Simulation summary

crystal; symmetry; system; measured; method; remark; result
BaSi4; I4/mmm; on the lattice of BaAl4; -; DFT (PBEsol); doubtful; density of states within about 0.2 eV of the Fermi level 0.373 states/eV per atom
cubic RhS2; Pa-3; -; -; DFT (PBE); -; density of states within about 0.4 eV of the Fermi level 0.702 states/eV per atom
cubic AlSb; -; 6 GPa; "AlSb (F-43m) at ambient pressure: shear modulus 33 GPa (polycrystal, 298 K), Young's modulus 83 GPa (polycrystal, 298 K); AlSb (cubic ZnS structure, F-43m) at ambient pressure: C12 44.3 GPa; AlSb (sphalerite, F-43m) at ambient pressure: C11 89.39 GPa (300 K, ultrasonic wave propagation), C44 41.55 GPa (300 K, ultrasonic wave propagation)"; DFT (LDA); -; "shear modulus (Hill average) 29.98 GPa; Young's modulus (Hill average) 80.12 GPa; elastic constant C11 107.6 GPa; elastic constant C12 68.33 GPa; elastic constant C44 39.83 GPa"
rhombohedral Al2N4ScY; R3m; -; -; DFT (PBEsol); doubtful: the gap is so narrow that the bands may be inverted; hole mass (harmonic mean over directions) 0.408 m_e
1T-S2Sn; -; under biaxial strain of -0.5% in the (0001) plane; -; r2SCAN+D3(BJ); -; "energy relative to the unstrained cell 0.719 meV/atom; mean in-plane stress, positive in tension -0.837 GPa"
hexagonal CSi; P63/mmc; -; CSi (3C, F-43m): formation enthalpy -64 kJ/mol, or -0.332 eV/atom; DFT (PBEsol); -; formation energy 0.43 eV per atom
hexagonal close-packed Os; -; -; volume 13.98 Å³/atom (diffraction); DFT (r2SCAN); -; volume 14.0 Å³ per atom
wurtzite AlN; P63mc; -; C33 390 GPa, C44 124.6 GPa (single crystal, ultrasonic pulse-echo), Poisson's ratio 0.25 (hexagonal, ceramic), Knoop hardness 1200 kgf/mm², or 11.77 GPa (wurtzite, 300 K), longitudinal speed of sound 10.79 km/s (ceramic, average over several tests, plate impact tests), transverse speed of sound 6.27 km/s (ceramic, density 3.23 g/cm3); DFT (PBEsol); -; "elastic constant C33 357.3 GPa; elastic constant C44 110.9 GPa; Poisson's ratio (Hill average) 0.253; Vickers hardness (empirical estimate) 18.02 GPa; longitudinal speed of sound in a polycrystal 10.54 km/s; transverse speed of sound in a polycrystal 6.061 km/s"